Calculated properties

Cd(OH)2 [P-3m1] by r2SCAN+D4 => atomic volume 9.8 Å^3/atom [measured: Cd(OH)2 (Cm): volume = 9.85 Å³/atom (diffraction)]
InBiS₂ [Pmc2₁] by r2SCAN+rVV10 => atomic volume 25.4 Å^3/atom
Zn₂SbI [I-42d] by r2SCAN meta-GGA => atomic volume 31.0 Å^3/atom
Nb3Te2 [I4/mmm] by r2SCAN+rVV10 => atomic volume 22.6 Å^3/atom